Relaxed structures from a DFT study of C on Hf's site in HfSiO4 (I41/amd)

They can include metastable forms and reference structures, such as a clean host or a free molecule. Learned potentials proposed many of the starting structures, and made any amorphous part.

A periodic cell (CHf15O64Si16), relaxed in r2SCAN with forces of up to 0.38 eV/Å left:
96
Lattice="6.5812 -6.5812 5.9708 6.5812 6.5812 5.9708 -6.5812 -6.5812 5.9708" pbc="T T T"
O -1.246 -1.576 2.661
O 1.189 -1.584 2.673
Si -0.037 -1.605 3.744
Hf 3.338 1.636 3.744
O 3.237 -2.861 4.126
O 3.288 -0.432 4.121
O -0.094 -2.829 4.811
O -0.09 -0.374 4.794
Hf -0.007 -4.938 5.234
Si 3.245 -1.643 5.231
O -4.548 -4.893 5.642
O -2.096 -4.933 5.639
O 2.101 -4.945 5.64
O 2.059 1.633 5.638
O 4.489 1.643 5.635
O 4.559 -4.888 5.656
O 1.946 -1.612 6.208
O 4.396 -1.688 6.326
Si -3.304 -4.934 6.72
Si 3.315 -4.928 6.722
Hf -0.009 -1.649 6.718
Si 3.281 1.639 6.714
Hf 6.596 4.896 6.754
O 6.831 -3.466 7.016
O 6.595 -6.008 7.078
O -0.019 -3.734 7.099
O 6.616 0.528 7.092
O -0.004 -6.173 7.175
O 6.563 2.951 7.231
O -3.297 -6.153 7.79
O 3.321 -6.153 7.798
O -3.329 -3.709 7.796
O 3.27 -3.725 7.801
O 3.26 0.444 7.814
O 3.296 2.867 7.783
Hf 3.422 -1.648 8.149
Hf -3.303 -8.231 8.227
Hf 3.286 -8.226 8.179
Si 0.001 -4.924 8.22
Si 6.64 -4.854 8.198
Si 6.578 1.645 8.215
O 1.221 -8.301 8.607
O -1.192 -1.699 8.632
O 1.243 -1.694 8.593
O -1.223 -8.35 8.679
O 5.274 -1.643 8.834
O 7.947 -1.632 8.821
O 5.384 -4.767 9.188
O -1.236 -4.884 9.262
O 1.24 -4.872 9.257
O 7.829 -4.864 9.26
O 5.362 1.636 9.312
O 7.783 1.672 9.326
Si 0.021 -8.113 9.665
Hf 3.251 -4.879 9.696
Si 0.051 -1.766 9.68
Si 6.606 -1.611 9.689
Hf 3.316 1.599 9.685
Hf 9.825 1.669 9.696
O 3.262 -9.47 10.103
O 3.175 -7.014 10.146
O 3.252 -2.871 10.156
O 9.957 -2.864 10.167
O 3.224 -0.397 10.172
O 9.984 -0.399 10.165
O 0.047 -6.876 10.592
O 0.025 -2.907 10.826
O 6.612 -2.835 10.813
O 0.02 -0.517 10.755
O 6.602 -0.41 10.825
O 0.178 -9.417 10.89
Hf -0.029 -11.753 11.066
Si 3.253 -8.261 11.143
Hf 6.581 -4.888 11.194
Si 3.284 -1.641 11.205
Si 9.913 -1.633 11.22
Hf 0.003 -5.01 11.288
O 4.516 -4.954 11.592
O 2.093 -4.918 11.602
C 0.764 -9.291 12.073
O 1.805 -8.55 12.196
O 4.31 -8.211 12.333
O 2.074 -1.636 12.308
O 4.503 -1.642 12.294
O 8.683 -1.63 12.278
O 11.118 -1.62 12.303
Si 3.297 -4.956 12.681
Hf 6.582 -1.648 12.651
O 6.546 -6.162 13.1
O 6.578 -3.727 13.085
O 3.258 -6.174 13.767
O 3.299 -3.738 13.767
Si 6.57 -4.941 14.151
Hf 3.287 -8.231 14.314
O 5.366 -4.935 15.257
O 7.771 -4.944 15.253

A periodic cell (CHf15O64Si16, charge +2), relaxed in r2SCAN with forces of up to 0.39 eV/Å left:
96
Lattice="6.5812 -6.5812 5.9708 6.5812 6.5812 5.9708 -6.5812 -6.5812 5.9708" pbc="T T T"
O -1.167 -1.776 2.641
O 1.28 -1.739 2.721
Si 0.02 -1.692 3.741
Hf 3.273 1.655 3.731
O 3.476 -2.836 4.237
O 3.336 -0.405 4.186
O -0.038 -0.476 4.825
O -0.024 -2.876 4.862
Hf -0.005 -4.954 5.25
Si 3.354 -1.597 5.248
O -4.486 -4.964 5.631
O 4.498 -4.965 5.622
O 2.068 -4.859 5.626
O 2.094 1.64 5.646
O 4.554 1.587 5.639
O -2.066 -4.926 5.662
O 4.809 -1.353 6.331
O 2.195 -1.648 6.363
Si -3.292 -4.929 6.733
Si 3.295 -4.896 6.699
Hf -0.088 -1.646 6.684
Si 3.317 1.62 6.717
Hf 6.622 4.926 6.759
O 0.062 -6.146 7.096
O 6.572 -3.843 7.093
O 6.613 2.678 7.075
O 6.619 -6.286 7.237
O -0.039 -3.699 7.153
O 6.264 0.189 7.182
C 5.515 -0.862 7.294
O -3.285 -6.151 7.818
O 3.274 -6.12 7.759
O -3.317 -3.71 7.816
O 3.349 -3.657 7.782
O 3.357 0.369 7.786
O 3.328 2.829 7.796
Hf 3.34 -8.233 8.144
Hf -3.227 -8.217 8.243
Si 6.603 -4.975 8.207
Si 0.026 -4.947 8.188
Si 6.544 1.614 8.267
Hf 3.06 -1.665 8.357
O 1.281 -8.301 8.515
O 5.396 -1.466 8.464
O -1.23 -1.628 8.597
O 1.13 -1.641 8.629
O -1.136 -8.068 8.688
O 7.932 -1.638 8.685
O -1.162 -5.036 9.307
O 5.383 -4.962 9.306
O 7.803 -4.966 9.331
O 1.249 -4.874 9.261
O 5.334 1.618 9.308
O 7.789 1.558 9.268
Si 0.132 -8.385 9.657
Hf 3.352 -4.938 9.678
Si -0.071 -1.608 9.732
Si 6.722 -1.638 9.679
Hf 9.926 1.634 9.711
Hf 3.238 1.666 9.729
O 3.406 -6.985 9.978
O 3.201 -9.425 10.094
O 9.986 -2.878 10.143
O 3.308 -2.846 10.135
O 3.293 -0.45 10.139
O 9.946 -0.428 10.142
O -0.019 -9.657 10.533
O 6.503 -2.863 10.702
O 6.559 -0.438 10.747
O 0.627 -7.146 10.765
O -0.019 -2.866 10.767
O -0.011 -0.446 10.835
Si 3.138 -8.135 11.061
Hf 0.043 -4.848 11.093
Hf 6.577 -4.95 11.184
Si 9.928 -1.651 11.204
Hf -0.002 -11.482 11.28
Si 3.316 -1.646 11.251
O 2.062 -4.948 11.613
O 4.491 -4.94 11.612
O 1.587 -7.792 11.707
O 8.669 -1.663 12.211
O 4.169 -8.215 12.306
O 2.096 -1.684 12.311
O 11.123 -1.67 12.298
O 4.533 -1.642 12.322
Si 3.281 -4.936 12.706
Hf 6.614 -1.657 12.68
O 6.574 -6.185 13.059
O 6.565 -3.737 13.093
O 3.226 -6.165 13.769
O 3.311 -3.718 13.804
Si 6.58 -4.975 14.171
Hf 3.302 -8.218 14.283
O 5.343 -5.056 15.208
O 7.834 -5.052 15.192

A periodic cell (CHf15O64Si16, charge +4), relaxed in r2SCAN with forces of up to 0.32 eV/Å left:
96
Lattice="6.5812 -6.5812 5.9708 6.5812 6.5812 5.9708 -6.5812 -6.5812 5.9708" pbc="T T T"
O 1.171 -1.651 2.624
O -1.24 -1.62 2.662
Si -0.02 -1.594 3.734
Hf 3.293 1.664 3.736
O 3.31 -2.837 4.11
O 3.267 -0.389 4.087
O 0 -2.868 4.754
O -0.001 -0.408 4.823
Si 3.263 -1.595 5.13
Hf 0.021 -4.961 5.301
O -4.509 -4.894 5.638
O -2.06 -4.918 5.645
O 2.109 -4.937 5.645
O 2.099 1.663 5.643
O 4.552 -4.878 5.659
O 4.552 1.643 5.65
O 4.564 -1.538 6.221
O 5.866 -0.884 6.172
O 2.153 -1.656 6.291
Si -3.281 -4.913 6.716
Si 3.324 -4.915 6.737
Hf 0.065 -1.626 6.689
Si 3.315 1.661 6.729
Hf 6.569 5.079 6.713
O -0.01 -6.134 7.115
O 6.575 -5.967 7.107
O 0.033 -3.691 7.117
O 6.546 2.846 7.062
O 6.935 -3.473 7.208
C 7.675 -2.425 7.326
O -3.295 -6.12 7.796
O 3.319 -6.128 7.843
O -3.322 -3.675 7.81
O 3.312 -3.688 7.802
O 3.332 0.437 7.799
O 3.305 2.883 7.808
Hf -3.294 -8.215 8.155
Hf 3.241 -8.213 8.231
Si 0.003 -4.914 8.184
Si 6.619 -4.881 8.28
Hf 3.31 -1.625 8.257
O 7.773 -1.81 8.499
Si 6.579 2.191 8.48
O -1.248 -8.21 8.578
O -1.118 -1.604 8.619
O 1.254 -1.598 8.585
O 1.175 -8.126 8.669
O 5.256 -1.637 8.734
O -1.216 -4.857 9.262
O 1.191 -4.95 9.301
O 7.818 -4.889 9.329
O 5.372 -4.817 9.28
O 5.348 1.686 9.301
O 7.83 1.705 9.283
Si -0.071 -8.34 9.676
Hf 3.284 -4.924 9.713
Si 0.096 -1.574 9.697
Si 6.463 -1.648 9.721
Hf 3.247 1.621 9.705
Hf 9.921 1.678 9.722
O 3.231 -9.464 10.135
O 3.186 -2.882 10.149
O 9.909 -2.824 10.14
O 3.237 -0.423 10.132
O 9.876 -0.419 10.135
O 3.147 -7.025 10.228
O -0.03 -9.578 10.627
O 6.692 -0.407 10.72
O -0.333 -7.021 10.81
O 0.031 -2.783 10.774
O 6.623 -2.842 10.792
O 0.037 -0.397 10.798
Hf 0.018 -11.504 11.093
Hf -0.025 -4.745 11.068
Si 3.258 -8.288 11.214
Hf 6.579 -4.903 11.241
Si 3.26 -1.646 11.197
Si 9.873 -1.62 11.244
O 4.442 -4.951 11.594
O 1.946 -5.019 11.682
O 4.508 -1.635 12.236
O 4.415 -8.248 12.328
O 2.054 -1.62 12.295
O 8.661 -1.63 12.322
O 11.106 -1.601 12.294
O 1.851 -8.489 12.383
Si 3.232 -4.972 12.695
Hf 6.577 -1.636 12.694
O 6.574 -6.154 13.061
O 6.574 -3.709 13.111
O 3.231 -6.209 13.767
O 3.272 -3.742 13.762
Si 6.576 -4.954 14.154
Hf 3.529 -8.186 14.315
O 5.354 -5.025 15.221
O 7.798 -4.998 15.219

A periodic cell (CHf15O64Si16, charge -2), relaxed in r2SCAN with forces of up to 0.27 eV/Å left:
96
Lattice="6.5812 -6.5812 5.9708 6.5812 6.5812 5.9708 -6.5812 -6.5812 5.9708" pbc="T T T"
O -1.218 -1.588 2.658
O 1.219 -1.588 2.658
Si 0 -1.604 3.735
Hf 3.323 1.677 3.729
O 3.248 -2.855 4.129
O 3.292 -0.417 4.129
O -0.001 -2.839 4.786
O -0.001 -0.357 4.765
Hf 0.001 -4.925 5.23
Si 3.243 -1.636 5.226
O -4.523 -4.919 5.639
O -2.08 -4.926 5.645
O 2.082 -4.926 5.645
O 4.524 -4.918 5.639
O 2.059 1.648 5.634
O 4.485 1.66 5.635
O 1.974 -1.598 6.235
O 4.376 -1.698 6.342
C 6.583 -2.415 6.368
Si -3.299 -4.928 6.717
Si 3.299 -4.927 6.717
Hf 0 -1.641 6.734
Si 3.279 1.65 6.713
Hf 6.582 4.925 6.732
O 6.584 -3.715 6.933
O 6.581 -6.101 7.113
O 0.001 -3.734 7.103
O 6.582 0.562 7.092
O 0 -6.169 7.188
O 6.581 2.97 7.232
O -3.293 -6.151 7.786
O 3.294 -6.151 7.787
O -3.281 -3.725 7.802
O 3.281 -3.726 7.802
O 3.259 0.456 7.813
O 3.29 2.872 7.788
Hf -3.293 -8.219 8.22
Hf 3.293 -8.22 8.221
Si 0 -4.918 8.229
Si 6.582 -4.875 8.179
Hf 3.39 -1.639 8.171
Si 6.582 1.671 8.218
O -1.225 -1.675 8.623
O 1.226 -1.675 8.623
O -1.216 -8.327 8.665
O 1.217 -8.326 8.664
O 5.241 -1.644 8.858
O 7.922 -1.645 8.858
O 5.361 -4.834 9.228
O 7.802 -4.835 9.23
O -1.243 -4.858 9.257
O 1.243 -4.858 9.257
O 5.366 1.663 9.317
O 7.796 1.663 9.318
Si 0 -8.17 9.739
Hf 3.258 -4.903 9.701
Si 0 -1.721 9.686
Si 6.581 -1.612 9.703
Hf 3.313 1.647 9.701
Hf 9.849 1.648 9.699
O 3.334 -9.437 10.1
O 3.291 -6.999 10.1
O 3.242 -2.868 10.16
O 9.922 -2.868 10.16
O 3.231 -0.385 10.164
O 9.933 -0.384 10.164
O 0 -6.837 10.544
O 0 -2.885 10.818
O 6.581 -2.835 10.829
O 0 -0.474 10.761
O 6.582 -0.402 10.834
O 0.001 -9.408 10.931
Hf 0.001 -11.65 11.127
Si 3.339 -8.218 11.196
Hf 6.581 -4.89 11.184
Si 3.282 -1.629 11.198
Si 9.882 -1.629 11.198
Hf 0.002 -5.013 11.287
O 2.097 -4.922 11.606
O 4.523 -4.933 11.605
O 4.606 -8.181 12.207
O 2.205 -8.282 12.311
O 2.071 -1.623 12.294
O 4.501 -1.629 12.288
O 8.663 -1.63 12.288
O 11.092 -1.623 12.294
Si 3.303 -4.932 12.684
Hf 6.581 -1.643 12.684
O 6.582 -6.141 13.108
O 6.582 -3.719 13.096
O 3.322 -6.126 13.783
O 3.292 -3.709 13.758
Hf 3.192 -8.22 14.141
Si 6.581 -4.927 14.169
O 5.378 -4.911 15.268
O 7.785 -4.911 15.268

A periodic cell (CHf15O64Si16, charge -4), relaxed in r2SCAN with forces of up to 0.23 eV/Å left:
96
Lattice="6.5812 -6.5812 5.9708 6.5812 6.5812 5.9708 -6.5812 -6.5812 5.9708" pbc="T T T"
O -1.23 -1.648 2.684
O 1.255 -1.648 2.698
Si 0.012 -1.651 3.73
Hf 3.29 1.642 3.732
O 3.3 -2.875 4.141
O 3.303 -0.426 4.141
O -0.037 -2.877 4.796
O -0.038 -0.427 4.799
Hf -0.011 -4.961 5.238
Si 3.284 -1.651 5.234
O 4.465 -4.989 5.626
O -4.501 -4.934 5.62
O 4.465 1.689 5.625
O -2.079 -4.921 5.667
O 2.057 -4.928 5.653
O 2.057 1.623 5.654
O 1.976 -1.65 6.204
O 4.394 -1.65 6.362
Si -3.313 -4.921 6.722
Si 3.278 -4.939 6.721
Hf 0.019 -1.651 6.735
Si 3.278 1.637 6.721
Hf 6.619 4.932 6.731
O 6.574 -3.864 7.063
O 0.01 -3.717 7.101
O 6.569 0.566 7.058
O 6.569 -6.264 7.24
O -0.012 -6.13 7.172
O 6.57 2.967 7.244
O 3.282 -6.157 7.793
O -3.294 -6.139 7.798
O -3.368 -3.694 7.779
O 3.292 -3.736 7.804
O 3.292 0.434 7.804
O 3.281 2.855 7.793
Hf -3.177 -8.234 8.244
Hf 3.285 -8.233 8.193
Si 6.571 -4.957 8.211
Si -0.022 -4.898 8.235
Hf 3.439 -1.652 8.154
Si 6.57 1.657 8.209
O -1.176 -8.235 8.611
O 1.258 -8.232 8.635
O 1.241 -1.65 8.618
O -1.21 -1.651 8.653
O 7.917 -1.648 8.833
O 5.251 -1.651 8.899
O 1.239 -4.824 9.245
O -1.303 -4.712 9.197
O 5.353 -4.924 9.311
O 7.788 -4.941 9.312
O 5.354 1.62 9.311
O 7.787 1.634 9.311
Hf 3.266 -4.902 9.703
Si 0.032 -1.651 9.715
Si 6.601 -1.652 9.732
Hf 3.266 1.601 9.703
Hf 9.872 1.638 9.704
Si 0.191 -8.229 9.975
O 3.336 -9.465 10.101
O 3.334 -7 10.106
O 3.251 -2.892 10.17
O 9.903 -2.876 10.159
O 3.252 -0.41 10.17
O 9.905 -0.425 10.159
O -0.213 -9.776 10.344
O -0.217 -6.68 10.331
O 0.025 -2.861 10.81
O 6.607 -2.874 10.847
O 0.023 -0.44 10.808
O 6.605 -0.43 10.849
Si 3.41 -8.234 11.132
Hf 6.571 -4.923 11.208
Si 3.294 -1.651 11.203
Si 9.881 -1.651 11.217
Hf -0.034 -11.472 11.256
Hf -0.035 -4.99 11.253
O 2.079 -4.95 11.591
O 4.502 -4.96 11.637
C 0.883 -8.228 11.733
O 2.146 -8.243 12.212
O 4.526 -8.234 12.284
O 2.103 -1.65 12.308
O 4.519 -1.652 12.274
O 11.093 -1.652 12.294
O 8.669 -1.65 12.294
Si 3.268 -4.963 12.692
Hf 6.574 -1.651 12.809
O 6.589 -6.166 13.073
O 6.573 -3.752 13.142
O 3.214 -6.192 13.747
O 3.284 -3.747 13.769
Si 6.559 -4.983 14.205
Hf 3.224 -8.234 14.253
O 5.279 -5.162 15.169
O 7.818 -5.056 15.217

A periodic cell (CHf15O64Si16, charge -3, atomic moments summing to 0.6 μB), relaxed in r2SCAN with forces of up to 0.19 eV/Å left:
96
Lattice="6.5812 -6.5812 5.9708 6.5812 6.5812 5.9708 -6.5812 -6.5812 5.9708" pbc="T T T"
O -1.238 -1.651 2.687
O 1.237 -1.651 2.69
Si 0.001 -1.651 3.736
Hf 3.29 1.638 3.737
O 3.293 -2.87 4.134
O 3.293 -0.431 4.133
O -0.046 -2.875 4.803
O -0.046 -0.428 4.804
Hf -0.007 -4.961 5.232
Si 3.287 -1.65 5.233
O 4.471 -4.984 5.633
O -4.496 -4.928 5.619
O 4.471 1.683 5.633
O -2.075 -4.923 5.664
O 2.061 -4.93 5.652
O 2.06 1.627 5.652
O 1.988 -1.65 6.215
O 4.414 -1.649 6.348
Si -3.308 -4.916 6.723
Si 3.279 -4.942 6.725
Hf 0.037 -1.65 6.742
Si 3.278 1.64 6.724
Hf 6.605 4.931 6.736
O 6.609 0.529 7.048
O 6.611 -3.831 7.051
O 0.014 -3.718 7.104
O 6.564 -6.241 7.223
O -0.012 -6.14 7.173
O 6.564 2.939 7.223
O 3.275 -6.159 7.801
O -3.297 -6.134 7.799
O -3.361 -3.68 7.776
O 3.288 -3.736 7.806
O 3.288 0.434 7.805
O 3.275 2.857 7.801
Hf -3.233 -8.233 8.229
Hf 3.274 -8.232 8.201
Si -0.022 -4.902 8.232
Si 6.58 -4.933 8.2
Hf 3.444 -1.651 8.15
Si 6.58 1.63 8.199
O -1.198 -8.235 8.601
O 1.247 -1.651 8.618
O 1.239 -8.23 8.684
O -1.197 -1.651 8.666
O 7.929 -1.65 8.82
O 5.264 -1.651 8.883
O -1.298 -4.726 9.206
O 5.36 -4.907 9.3
O 7.791 -4.934 9.309
O 1.228 -4.847 9.26
O 5.359 1.603 9.3
O 7.791 1.629 9.308
Hf 3.273 -4.893 9.702
Si 0.046 -1.65 9.723
Si 6.61 -1.651 9.721
Hf 3.272 1.591 9.702
Hf 9.872 1.643 9.708
Si 0.023 -8.229 9.855
O 3.342 -9.466 10.118
O 3.34 -6.999 10.12
O 3.251 -2.888 10.166
O 9.91 -2.873 10.171
O 3.251 -0.413 10.166
O 9.91 -0.429 10.171
O -0.234 -9.744 10.379
O -0.244 -6.713 10.369
O 0.032 -2.859 10.816
O 6.615 -2.868 10.845
O 0.031 -0.442 10.816
O 6.614 -0.435 10.846
Si 3.464 -8.233 11.126
Hf -0.028 -11.488 11.25
Hf -0.029 -4.975 11.248
Hf 6.574 -4.923 11.204
Si 3.292 -1.651 11.203
Si 9.88 -1.651 11.235
O 2.084 -4.956 11.589
O 4.506 -4.959 11.635
C 0.922 -8.229 11.697
O 2.107 -8.238 12.181
O 4.51 -8.233 12.321
O 2.1 -1.651 12.313
O 4.515 -1.651 12.276
O 8.664 -1.651 12.31
O 11.09 -1.651 12.309
Si 3.273 -4.967 12.693
Hf 6.57 -1.652 12.767
O 6.593 -6.165 13.077
O 6.572 -3.743 13.143
O 3.221 -6.204 13.746
O 3.282 -3.75 13.77
Si 6.56 -4.98 14.203
Hf 3.264 -8.232 14.299
O 5.286 -5.149 15.179
O 7.81 -5.034 15.232

A periodic cell (CHf15O64Si16, charge -1, atomic moments summing to 0.7 μB), relaxed in r2SCAN with forces of up to 0.21 eV/Å left:
96
Lattice="6.5812 -6.5812 5.9708 6.5812 6.5812 5.9708 -6.5812 -6.5812 5.9708" pbc="T T T"
O -1.247 -1.574 2.659
O 1.194 -1.584 2.676
Si -0.038 -1.605 3.74
Hf 3.332 1.635 3.735
O 3.231 -2.865 4.128
O 3.282 -0.436 4.124
O -0.085 -2.834 4.802
O -0.087 -0.379 4.797
Hf 0.002 -4.938 5.23
Si 3.232 -1.647 5.233
O -4.494 -4.952 5.617
O 2.102 -4.952 5.643
O -2.067 -4.939 5.645
O 2.06 1.625 5.636
O 4.487 1.646 5.628
O 4.553 -4.897 5.657
O 1.933 -1.617 6.212
O 4.377 -1.689 6.332
Si -3.283 -4.95 6.717
Si 3.317 -4.936 6.725
Hf -0.034 -1.644 6.72
Si 3.283 1.634 6.71
Hf 6.59 4.934 6.742
O 6.85 -3.624 6.95
O 6.59 -6.045 7.099
O -0.011 -3.729 7.1
O 6.616 0.548 7.085
O 0.002 -6.167 7.175
O 6.57 2.973 7.229
O -3.28 -6.167 7.792
O 3.317 -6.159 7.805
O -3.302 -3.735 7.803
O 3.27 -3.733 7.804
O 3.265 0.44 7.809
O 3.295 2.862 7.774
Hf -3.299 -8.238 8.225
Hf 3.279 -8.235 8.195
Si 0.006 -4.918 8.222
Si 6.645 -4.819 8.167
Hf 3.41 -1.656 8.154
Si 6.587 1.665 8.208
O 1.209 -8.293 8.602
O -1.21 -1.68 8.634
O 1.229 -1.674 8.599
O -1.223 -8.344 8.673
O 5.265 -1.655 8.833
O 7.929 -1.65 8.822
O 5.392 -4.782 9.194
O -1.234 -4.868 9.259
O 1.245 -4.861 9.257
O 7.824 -4.865 9.262
O 5.371 1.64 9.307
O 7.794 1.675 9.321
Si 0.014 -8.14 9.694
Hf 3.264 -4.903 9.7
Si 0.034 -1.718 9.688
Si 6.592 -1.617 9.692
Hf 3.318 1.594 9.689
Hf 9.847 1.658 9.701
O 3.288 -9.481 10.082
O 3.164 -7.04 10.157
O 3.248 -2.886 10.159
O 9.943 -2.867 10.157
O 3.242 -0.416 10.158
O 9.963 -0.406 10.154
O 0.029 -6.85 10.562
O 0.014 -2.879 10.821
O 6.604 -2.837 10.819
O 0.017 -0.471 10.762
O 6.598 -0.411 10.822
O 0.206 -9.392 10.869
Hf 0.014 -11.655 11.12
Si 3.208 -8.3 11.171
Hf 6.582 -4.89 11.181
Si 3.285 -1.653 11.202
Si 9.902 -1.636 11.213
Hf 0.006 -5 11.279
O 4.517 -4.961 11.591
O 2.095 -4.92 11.602
C 0.597 -9.053 12.177
O 1.891 -8.583 12.231
O 4.341 -8.225 12.312
O 4.504 -1.65 12.29
O 2.076 -1.638 12.305
O 8.675 -1.634 12.275
O 11.107 -1.623 12.298
Si 3.299 -4.962 12.68
Hf 6.581 -1.649 12.665
O 6.541 -6.159 13.106
O 6.584 -3.729 13.087
O 3.267 -6.178 13.765
O 3.304 -3.744 13.765
Si 6.576 -4.938 14.162
Hf 3.258 -8.248 14.271
O 5.378 -4.907 15.271
O 7.787 -4.945 15.25

A periodic cell (CHf15O64Si16, charge +1, atomic moments summing to 0.9 μB), relaxed in r2SCAN with forces of up to 0.41 eV/Å left:
96
Lattice="6.5812 -6.5812 5.9708 6.5812 6.5812 5.9708 -6.5812 -6.5812 5.9708" pbc="T T T"
O -1.239 -1.592 2.654
O 1.195 -1.6 2.663
Si -0.029 -1.616 3.737
Hf 3.333 1.632 3.735
O 3.242 -2.866 4.136
O 3.292 -0.435 4.131
O -0.078 -2.837 4.809
O -0.076 -0.388 4.793
Hf -0.005 -4.938 5.243
Si 3.253 -1.647 5.233
O 2.101 -4.955 5.636
O -4.545 -4.898 5.639
O -2.095 -4.942 5.634
O 2.066 1.633 5.629
O 4.501 1.637 5.647
O 4.56 -4.891 5.652
O 1.97 -1.621 6.237
O 4.413 -1.682 6.336
Si -3.301 -4.941 6.719
Si 3.316 -4.933 6.717
Hf -0.019 -1.65 6.707
Si 3.279 1.638 6.715
Hf 6.596 4.899 6.75
O 6.845 -3.462 7.031
O 6.599 -6.012 7.074
O -0.018 -3.732 7.099
O 6.617 0.492 7.114
O 0 -6.173 7.177
O 6.568 2.922 7.201
O -3.296 -6.161 7.791
O 3.324 -6.151 7.801
O -3.321 -3.715 7.795
O 3.272 -3.722 7.792
O 3.259 0.436 7.807
O 3.291 2.862 7.784
Hf 3.351 -1.649 8.15
Hf -3.296 -8.239 8.227
Hf 3.288 -8.232 8.178
Si 0.004 -4.921 8.218
Si 6.644 -4.859 8.194
Si 6.578 1.658 8.227
O 1.223 -8.301 8.611
O -1.195 -1.696 8.623
O 1.233 -1.694 8.595
O -1.218 -8.349 8.687
O 5.281 -1.654 8.819
O 7.936 -1.633 8.816
O 5.387 -4.774 9.187
O -1.228 -4.882 9.269
O 1.243 -4.861 9.259
O 7.829 -4.87 9.263
O 5.356 1.631 9.302
O 7.789 1.666 9.319
Si 0.027 -8.112 9.674
Hf 3.266 -4.899 9.687
Si 0.039 -1.759 9.678
Si 6.613 -1.612 9.707
Hf 3.305 1.602 9.685
Hf 9.837 1.662 9.696
O 3.265 -9.473 10.097
O 3.176 -7.014 10.147
O 3.282 -2.866 10.139
O 9.945 -2.866 10.16
O 3.232 -0.41 10.153
O 9.981 -0.408 10.156
O 0.053 -6.871 10.602
O 0.017 -2.903 10.817
O 6.6 -2.839 10.808
O 0.016 -0.52 10.758
O 6.593 -0.41 10.825
O 0.184 -9.418 10.9
Hf -0.028 -11.754 11.062
Si 3.256 -8.265 11.14
Hf -0.003 -4.985 11.238
Hf 6.582 -4.902 11.193
Si 3.291 -1.64 11.206
Si 9.909 -1.635 11.219
O 4.507 -4.958 11.582
O 2.075 -4.919 11.617
C 0.776 -9.297 12.081
O 1.82 -8.555 12.202
O 4.32 -8.217 12.326
O 2.074 -1.648 12.297
O 4.507 -1.643 12.295
O 8.677 -1.631 12.275
O 11.116 -1.629 12.301
Si 3.299 -4.958 12.684
Hf 6.582 -1.65 12.668
O 6.548 -6.167 13.092
O 6.58 -3.731 13.079
O 3.254 -6.184 13.759
O 3.306 -3.742 13.769
Si 6.571 -4.944 14.144
Hf 3.307 -8.236 14.301
O 7.771 -4.953 15.249
O 5.369 -4.94 15.253

A periodic cell (CHf15O64Si16, charge +3, atomic moments summing to 0.9 μB), relaxed in r2SCAN with forces of up to 0.26 eV/Å left:
96
Lattice="6.5812 -6.5812 5.9708 6.5812 6.5812 5.9708 -6.5812 -6.5812 5.9708" pbc="T T T"
O -1.247 -1.405 2.58
O 1.204 -1.389 2.587
Si -0.023 -1.515 3.626
Hf 3.307 1.632 3.739
O -0.021 -3.101 4.096
O 3.184 -2.863 4.058
O 3.304 -0.419 4.162
O -0.067 -0.53 4.883
Si 3.17 -1.677 5.16
Hf 0.009 -5.076 5.273
O -4.492 -4.886 5.64
O -2.051 -4.934 5.644
O 2.067 -4.938 5.638
O 4.502 -4.888 5.634
O 2.118 1.649 5.634
O 4.601 1.586 5.696
O 1.931 -1.715 6.199
O 4.293 -1.856 6.346
O 6.417 -1.073 6.455
Si -3.275 -4.925 6.722
Si 3.29 -4.925 6.723
Si 3.331 1.627 6.733
Hf 6.577 5.134 6.713
Hf -0.026 -1.549 6.816
O 0.003 -6.124 7.137
O 6.575 -5.866 7.075
O -0.016 -3.676 7.064
O 6.859 -3.364 7.134
C 7.394 -2.092 7.08
O 6.566 2.96 7.208
O -3.263 -6.135 7.81
O 3.291 -6.134 7.826
O -3.264 -3.721 7.837
O 3.228 -3.717 7.816
O 3.256 0.393 7.782
O 3.339 2.863 7.797
Hf -3.281 -8.215 8.184
Hf 3.259 -8.214 8.21
Si 0.003 -4.879 8.187
Si 6.642 -4.729 8.215
Hf 3.293 -1.648 8.275
O 7.676 -1.65 8.407
O 1.201 -1.594 8.613
O -1.223 -8.096 8.681
O 1.201 -8.119 8.675
O -1.19 -1.598 8.669
Si 6.568 2.365 8.695
O 5.188 -1.667 8.813
O 5.395 -4.768 9.25
O 7.828 1.529 9.234
O -1.183 -4.885 9.316
O 1.191 -4.907 9.314
O 7.819 -4.882 9.304
O 5.335 1.502 9.255
Si -0.009 -8.291 9.739
Hf 3.297 -4.926 9.702
Si 0.042 -1.571 9.73
Si 6.482 -1.645 9.683
Hf 3.278 1.602 9.702
Hf 9.871 1.637 9.688
O 3.291 -9.451 10.107
O 9.873 -2.858 10.132
O 9.804 -0.455 10.108
O 3.193 -7.013 10.216
O 3.18 -2.895 10.167
O 3.221 -0.425 10.163
O -0.042 -9.594 10.586
O 6.677 -2.851 10.759
O 0.022 -2.779 10.811
O 6.673 -0.465 10.783
O 0.024 -0.378 10.809
Hf 0.007 -11.477 11.109
O 0.179 -7.138 11.083
Si 3.262 -8.281 11.209
Hf 6.594 -4.889 11.205
Hf 0.019 -4.731 11.16
Si 3.273 -1.657 11.213
Si 9.854 -1.645 11.224
O 4.483 -4.943 11.578
O 1.991 -4.97 11.681
O 4.457 -8.283 12.308
O 4.525 -1.653 12.264
O 2.068 -1.626 12.306
O 8.66 -1.649 12.326
O 11.1 -1.603 12.254
O 2.018 -8.503 12.404
Si 3.275 -4.967 12.688
Hf 6.59 -1.633 12.717
O 6.575 -6.108 13.072
O 6.57 -3.683 13.111
O 3.295 -6.222 13.728
O 3.301 -3.741 13.755
Si 6.573 -4.913 14.175
Hf 3.403 -8.234 14.267
O 5.342 -5.019 15.222
O 7.804 -4.977 15.224
